Simulation summary

According to rVV10, PtSi in F-43m, No. 216 has a volume of 21 Å³ per atom. As measured, PtSi (Pnma) has a volume of 14.79 Å³/atom (diffraction). At the PW91 level, B2 MgAu in Pm-3m shows a volume of 18 Å³ per atom. In the lab, it shows a volume of 17.31 Å³/atom (diffraction). According to GGA-PBEsol, Hf2Zr2CN3 in Imm2 (+2% biaxial strain in the (010) plane) has a volume of 12 Å³ per atom. At the SevenNet-0 (machine-learned potential) level, Ni4GeSi3 in Pm (+1% uniaxial strain along [010]) shows a volume of 13 Å³ per atom.